{"compound": "ordered Mo0.5W0.5Se1.75S0.25", "space_group": "#8", "system": "-1% [001] uniaxial strain", "method": "r2SCAN+rVV10+SOC", "theoretical min. direct gap [eV]": 0.983}
{"compound": "Hf4TaW3Si4", "space_group": "#121", "system": "-1.5% (001) biaxial strain", "method": "HISS", "volume [A^3/atom]": 16.5}
{"compound": "LiO", "space_group": "#136", "system": "-1.6% [100] uniaxial strain", "experiment": "unstrained LiO (P63/mmc): volume 8.47 Å³/atom (diffraction)", "method": "hybrid DFT (HSE06)", "volume [A^3/atom]": 9.7}
{"compound": "ordered Si0.5Ge0.5", "space_group": "#69", "method": "DFT-PBEsol", "volume [A^3/atom]": 22.5}